ScNiSb in F4̄3m, keeping the LuNiSb lattice / PET-OMat-S (machine-learned potential) / shear modulus (VRH average) 55.81 GPa / modulus of elasticity (Hill average) 134.1 GPa / stiffness matrix element C11 149.6 GPa / stiffness matrix element C12 37.61 GPa / stiffness matrix element C44 55.68 GPa / isotropic Poisson ratio (VRH) 0.202
tungsten(VI) oxide (WO₃) in P4/nmm / r2SCAN meta-GGA / theoretical band gap 0.59 eV [lab value: WO3 (phase not stated): band gap 2.8 eV (indirect, approximate)]
ordered Hf₀.₂₅Zr₀.₇₅O₂ in Pmm2, -2% biaxial strain parallel to (100) / GGA-PBEsol / volume per atom 10.8 A^3/atom
CdHfAs₂O₈ in I4̄m2, -2.4% biaxial strain in (001), no Poisson relaxation / GGA-PBEsol (remark: doubtful) / strain energy per atom 17.05 meV per atom
ordered Cd₀.₅Zn₀.₅S in P3m1, +1.5% biaxial strain parallel to (0001) / GGA-PBE / strain along the (0001) plane normal -1.040 %
W6C5 in C2/m / SCAN / N(E) within ~0.4 eV of E_F 0.317 states/eV per atom
MgHg₂ZnO₄ in Pmmm / r²SCAN+rVV10 (remark: doubtful: it includes the strain energy of another functional's geometry) / formation energy per atom -1.08 eV/atom
CsKCa₂As₂ in Pmmm / PET-MAD-S 1.6 (machine-learned potential) / shear modulus (VRH average) 13.24 GPa / modulus of elasticity (Hill average) 33.77 GPa
AsP₄TaO₁₀ in Pc / GGA-PBE / theoretical density 3.716 g/cm³ / average nearest-neighbour interatomic distance 1.659 angstrom / cell parameter a 7.922 angstrom / b lattice parameter 9.948 angstrom / lattice constant c 6.624 angstrom / conventional unit cell angle β 112.5 degrees
In3GaP4 in Cm, -1.5% biaxial strain in the (001) plane / r2SCAN meta-GGA / hole effective mass (harmonic mean over directions) 0.217 m_e
Ag₃CuNi₂Sn₂ in Pm, uniaxial strain ε = +2% along [001] / r2SCAN meta-GGA / volume per atom 16.0 A^3/atom
InGaSe2 in R3m / r²SCAN+rVV10 (remark: without LO-TO splitting) / highest Γ-point phonon frequency 269 cm-1
In₄GaAlN₆ in Cm, under uniaxial strain of +2% in the [001] direction, other dimensions fixed / GGA-PBE / theoretical band gap 0.31 eV
α-SnSe in Pnma, -0.8% biaxial strain in the (100) plane / PBE0@PBE / theoretical band gap 1.51 eV [lab value: unstrained SnSe (orthorhombic GeS type, Pnma): band gap 0.9 eV]
ordered Hf₀.₂₅Ti₀.₇₅O₂ in C2/m, +4.5% biaxial strain parallel to (100) / GFN1-xTB (tight binding) / strain energy per atom 28.81 meV per atom / average in-plane stress (tensile positive) 10.20 GPa
CdMnTe2 in Cm, -1.5% uniaxial strain along [010] / GGA-PBEsol / largest local magnetic moment (spin contribution) 4.002 μ_B / strain energy per atom 0.898 meV per atom / axial stress under uniaxial loading (tensile positive) -0.577 GPa
Co₂Cu in P3̄m1 / EAM (force field) / stiffness matrix element C44 51.01 GPa / isotropic Poisson ratio (VRH) 0.322 / longitudinal sound velocity v_l (polycrystalline) 5.124 km s⁻¹ / transverse acoustic velocity v_T in polycrystalline form 2.624 km s⁻¹ / Debye temperature from elastic constants 389.4 K
beta-HGaO₂, +1% biaxial strain parallel to (001) / PET-OMat-S (machine-learned potential) / volume per atom 8.4 A^3/atom [lab value: unstrained HGaO2 (Pnma): volume 8.19 Å³/atom (diffraction)]
grattarolaite (Fe3PO7) in R3m, -2.25% biaxial strain in the (0001) plane, other dimensions held / PET-OMat-S (machine-learned potential) (remark: not the ground state; without LO-TO splitting) / highest Γ-point phonon frequency 1059 cm-1
ordered Mg₀.₅Zn₀.₅O in C2/m / HSE06@PBE / theoretical band gap 3.79 eV [lab value: Mg0.5Zn0.5O (alloy): band gap 4.5 eV (film, metastable solid solution)]
HfZrS₃Se in P3m1 / HSE06@PBE / theoretical band gap 1.25 eV
Fe₂CoPd in P4/mmm / GGA-PBE / net magnetization 1.88 μB per atom
LuBiAl₂O₆ in Fm3̄m, pressurized to 3 GPa / PBE0@PBE / theoretical direct band gap 4.796 eV
LiGaSiO4 in C2/m, at 4 GPa / GGA-PBEsol / hole effective mass (harmonic mean over directions) 1.589 m_e